Simulation summary

Q: What does DFT-HSE06 give for As₂NH₃I₄ (P1)?
A: The calculated band-gap energy is 2.7 eV.

Q: What does HSE06+D3 give for TaBS (P3̄m1)?
A: The calculated band-gap energy is 0.0 eV.

Task: estimate the r²SCAN+rVV10 result for K2Nb2O5S (P4mm).
Answer: calculated band-gap energy 1.6 eV

Task: estimate the r²SCAN+rVV10 result for CoMnMoO6 (P-421m).
Answer: calculated band-gap energy 0.3 eV

Task: estimate the DFT-HSE06 result for LiCaAlF₆ (LiCAF) (P312).
Answer: calculated band-gap energy 10.2 eV
Measurements on LiCaAlF6 (P-31c) find a band gap of 12.65 eV (single crystal, synchrotron VUV reflection and luminescence excitation spectra).

Q: What does DFT-HSE06 give for ordered Ba₀.₅Sr₀.₅Sn₂As₂ (P3̄m1)?
A: The calculated band-gap energy is 0.2 eV.

Q: What does DFT-HSE06 give for Li₅HF₆ (P1)?
A: The calculated band-gap energy is 10.3 eV.

Q: What does DFT-HSE06 give for BiBO₃ (bismuth orthoborate) (R32)?
A: The calculated band-gap energy is 3.7 eV.

Task: estimate the DFT-HSE06 result for SeIBr (R3).
Answer: calculated band-gap energy 1.9 eV

Task: estimate the an optimally tuned hybrid with spin-orbit coupling result for BaAg4PbS4 (P-3m1).
Answer: calculated band-gap energy 1.2 eV

Task: estimate the DFT-HSE06 result for SmBi2O4I (P4/mmm) (remark: 4f levels left out).
Answer: calculated band-gap energy 2.2 eV

Q: What does HSEsol give for Tl₃BrF₂ (P2₁/m)?
A: The calculated band-gap energy is 3.7 eV.